Computed values

- Re3B in Cmcm, -2.25% biaxial strain in the (001) plane: DFT (PBE) density of states within about 0.2 eV of the Fermi energy 0.551 states/eV per atom
- MgReN$_{2}$ in P6$_{3}$/mmc, No. 194: DFT (r2SCAN) formation energy -0.45 eV atom⁻¹
- iron oxychloride, 2D sheet: DFT (r2SCAN) maximum local spin moment 4.101 μ_B
- Nb in Im-3m, at 5 GPa: DFT (PBEsol) volume per atom 17.1 Å³ per atom [lab value: Nb (Im-3m) at ambient pressure: volume 18.07 Å³/atom (diffraction)]